Computed values

SevenNet-0 (machine-learned potential) predicts that C14 NbCr2 has a volume of 14.1 Å³ per atom. As measured, NbCr2 (Fd-3m) has a volume of 14.13 Å³/atom (diffraction). PBEsol predicts that Sc6CdB2Sb (P4/mmm, #123) has a volume of 19.6 Å³ per atom. PET-OMat-S (machine-learned potential) gives GeBiSbTe4 (I-4m2) (at 2 GPa) a volume of 31.7 Å³ per atom. MACE-MPA-0 (machine-learned potential) predicts that Ga2SbBi (R3m, #160) has a volume of 31.2 Å³ per atom. PBE gives the lanthanum aluminum silicide LaAlSi (I41md, #109) (-1% isotropic strain within the (001) plane) a volume of 22.6 Å³ per atom. PBEsol predicts that the iridium silicide IrSi2 (Fm-3m, #225) has a volume of 15.2 Å³ per atom. PBEsol predicts that the cobalt hafnium zirconium silicide Co4HfZrSi4 (C2/m, #12) (+1% [100] uniaxial strain) has a volume of 13.1 Å³ per atom. SevenNet-0 (machine-learned potential) predicts that the lithium cobalt copper oxide Li3Co2CuO6 (C2/m, #12) has a volume of 8.5 Å³ per atom. LDA predicts that hcp Co (P63/mmc) has a volume of 10.0 Å³ per atom. As measured, it has a volume of 11.08 Å³/atom (diffraction). LDA gives the sodium bismuth sulfide NaBiS2 (I41/amd, #141) a volume of 22.2 Å³ per atom. PBE+D3(BJ) gives Sr2NCl (R-3m) a volume of 22.8 Å³ per atom. Experiment gives it a volume of 22.81 Å³/atom (diffraction). PBEsol gives the cadmium lead telluride CdPbTe2 (P3m1, #156) a volume of 39.5 Å³ per atom. PBE gives CdZnTe2 (P-4m2) (-0.8% uniaxial strain along [001]) a volume of 32.7 Å³ per atom. PET-MAD-S 1.6 (machine-learned potential) predicts that omega-phase Ti has a volume of 17.1 Å³ per atom. When Ti (P63/mmc) is measured, the volume is 17.64 Å³/atom (diffraction). PBE predicts that GeSe2O6 (P21/c, #14) has a volume of 14.0 Å³ per atom. GFN1-xTB (tight binding) gives the niobium tungsten molybdenum sulfide NbWMo2S8 (Pmm2, #25) (-2% [100] uniaxial strain) a volume of 16.9 Å³ per atom. r²SCAN predicts that intermetallic Co2PdNi2 (R-3m, #166) (at p = 10 GPa) has a volume of 11.2 Å³ per atom. PET-OMat-S (machine-learned potential) gives the magnesium nickel chromium oxide MgNiCr4O8 (F-43m, #216) (+3.6% isotropic strain within the (111) plane) a volume of 11.4 Å³ per atom. PET-MAD-S 1.6 (machine-learned potential) predicts that the magnesium tin antimonide Mg14SnSb (Amm2, #38) (-2.4% isotropic strain within the (001) plane) (remark: doubtful: it relaxed to a cell whose proportions differ from the given one's by over 8%) has a volume of 22.3 Å³ per atom. SevenNet-l3i5 (machine-learned potential) predicts that the strontium tin lead oxide Sr2SnPbO6 (P4/mmm, #123) (at p = 4 GPa) has a volume of 14.4 Å³ per atom. SevenNet-0 (machine-learned potential) gives the cadmium manganese sulfide CdMnS2 (R3m, #160) (remark: not the ground state) a volume of 24.1 Å³ per atom. spline MEAM (force field) predicts that bcc W (+2% isotropic strain within the (001) plane) has a volume of 16.6 Å³ per atom. In experiments on unstrained W (Im-3m), the volume is 15.85 Å³/atom (298 K, diffraction). SevenNet-l3i5 (machine-learned potential) predicts that the tungsten titanium vanadium silicide WTi2VSi4 (Pmm2, #25) (-1.5% isotropic strain within the (001) plane) (remark: doubtful: it relaxed to a cell whose proportions differ from the given one's by over 8%) has a volume of 14.1 Å³ per atom. PET-OMAD-S (machine-learned potential) gives TaNbCN (P3m1, #156) (+1.2% isotropic strain within the (0001) plane) a volume of 13.5 Å³ per atom.